* Ag2PbGeO4 in P-6m2: r2SCAN harmonic mean of the directional hole effective masses 1.176 mₑ
* Sr2TiPtO6 in I4/m: r2SCAN (remark: doubtful) harmonic mean of the directional hole effective masses 1.853 mₑ
* C7H4F2Se in P21/m: rVV10 (remark: doubtful) harmonic mean of the directional hole effective masses 5.713 mₑ
* Ba1 O6 Pb1 Ti2 in Pmm2: PBEsol (remark: doubtful) harmonic mean of the directional hole effective masses 0.874 mₑ
* Br1 C5 Cl2 I2 N1 in P2$_{1}$/c: rVV10 harmonic mean of the directional hole effective masses 1.800 mₑ, Voigt–Reuss–Hill shear modulus 5.20 GPa, polycrystalline Young's modulus (Hill) 13.94 GPa, Poisson's ratio (Hill) 0.339
* Ag6 As1 P1 S6 in R3, at p = 1.5 GPa: r2SCAN harmonic mean of the directional hole effective masses 0.513 mₑ
* Ba8 Ge1 P8 Sn3 in P1, (001) in-plane biaxial strain of -1.6%: r2SCAN harmonic mean of the directional hole effective masses 0.625 mₑ, strain energy per atom 4.296 meV atom⁻¹, average in-plane normal stress (+ tensile, − compressive) -1.315 GPa
* lutetium orthotantalate (LuTaO$_{4}$) in I4$_{1}$/amd: PBEsol harmonic mean of the directional hole effective masses 1.547 mₑ, median of the energy distribution of optical transitions 8.442 eV
* Bi1 Cs1 K1 La1 Te4 in P2/m: PBEsol harmonic mean of the directional hole effective masses 0.512 mₑ
* lithium nitrate (LiNO3) in R-3c, +1% uniaxial strain along [1-100]: PBEsol (remark: doubtful) harmonic mean of the directional hole effective masses 3.501 mₑ
* bismuth(III) bromide (BiBr$_{3}$) in P2$_{1}$/c, uniaxial [010] strain of +1%, laterally clamped: vdW-DF2 (remark: doubtful) harmonic mean of the directional hole effective masses 2.634 mₑ
* Pb4ZnS4Se in R3m: PBEsol harmonic mean of the directional hole effective masses 0.684 mₑ
* Bi2 Ge2 Se5, ultrathin sheet, +1% in-plane biaxial strain: TPSS harmonic mean of the directional hole effective masses 0.938 mₑ, strain energy per atom 1.402 meV atom⁻¹, average in-plane stress σ$_{2D}$ (+ tensile, − compressive) 1.363 N/m
* NaMgAsI6 in P312: PBEsol (remark: doubtful) harmonic mean of the directional hole effective masses 1.311 mₑ
* Cd1 Mg1 Te2 in R3m: r2SCAN harmonic mean of the directional hole effective masses 0.320 mₑ
* H1 I2 Nd1 in R3m, cell parameters taken from LaHI$_{2}$: rVV10+SOC (remark: doubtful) harmonic mean of the directional hole effective masses 4.508 mₑ
* Al2 As2 Ga1 P1 in Imm2, strained +4.5% in shear between [100] and [001]: PBEsol harmonic mean of the directional hole effective masses 0.230 mₑ, strain energy per atom 7.676 meV atom⁻¹, shear stress component 2.486 GPa
* YSc6InN8 in C2/m, +1% biaxial strain in the (001) plane: PBEsol harmonic mean of the directional hole effective masses 0.379 mₑ, strain energy per atom 2.871 meV atom⁻¹, average in-plane normal stress (+ tensile, − compressive) 4.035 GPa
* tungsten(IV) selenide (WSe$_{2}$) in P$\bar{6}$m2, at p = 2 GPa: rev-vdW-DF2 (remark: doubtful) harmonic mean of the directional hole effective masses 1.137 mₑ; vs experiment: WSe2 (2H (Bernal-stacked) bilayer, P63/mmc): hole mass = 0.38 m_e (few layers, 2 layers, scanning SET compressibility)
* lithium rubidium molybdate (RbLiMoO$_{4}$) in P31c, +1% biaxial (0001) strain at constant perpendicular cell length: r2SCAN (remark: doubtful) harmonic mean of the directional hole effective masses 3.808 mₑ
* C$_{4}$H$_{5}$NO$_{4}$S in P$\bar{1}$: rVV10 harmonic mean of the directional hole effective masses 4.340 mₑ
* Bi1 Co1 Ti1 in F$\bar{4}$3m: LDA harmonic mean of the directional hole effective masses 0.673 mₑ, Voigt–Reuss–Hill shear modulus 64.31 GPa, polycrystalline Young's modulus (Hill) 168.9 GPa, elastic constant C$_{11}$ 267.9 GPa, elastic constant C$_{12}$ 91.77 GPa
* delafossite LaCuO$_{2}$ in R$\bar{3}$m, (11$\bar{2}$0) in-plane biaxial strain of -1.5%: HSE06 (remark: doubtful) harmonic mean of the directional hole effective masses 2.545 mₑ
* Na2 O3 Pd1 in C2/m: r2SCAN (remark: doubtful) harmonic mean of the directional hole effective masses 2.041 mₑ
* C$_{20}$H$_{17}$N$_{3}$O$_{3}$ in P1, at p = 1.5 GPa: LDA (remark: doubtful) harmonic mean of the directional hole effective masses 6.580 mₑ
* S3 Se5 W4 in Cm: PBEsol harmonic mean of the directional hole effective masses 0.803 mₑ
* Hg1 O2 Zn1 in R$\bar{3}$m: optB88-vdW (remark: doubtful) harmonic mean of the directional hole effective masses 1.260 mₑ
* strontium monosulfide (SrS) in Pm$\bar{3}$m, at p = 1.5 GPa: v2-sregTM harmonic mean of the directional hole effective masses 0.443 mₑ
* carbon bisulfide (CS$_{2}$) in Cmce: r²SCAN+D3(BJ) (remark: doubtful) harmonic mean of the directional hole effective masses 1.233 mₑ
* Ba2 O6 Pb1 Zr1 in C2/m: PBEsol (remark: doubtful) harmonic mean of the directional hole effective masses 2.514 mₑ
* C12H8N2O4 in P-1, at 4 GPa: rVV10 (remark: doubtful) harmonic mean of the directional hole effective masses 4.322 mₑ
* Ge1 N8 Pb1 Si4 in I$\bar{4}$, strained +3% in shear between [100] and [001]: HSE06 (remark: doubtful) harmonic mean of the directional hole effective masses 1.374 mₑ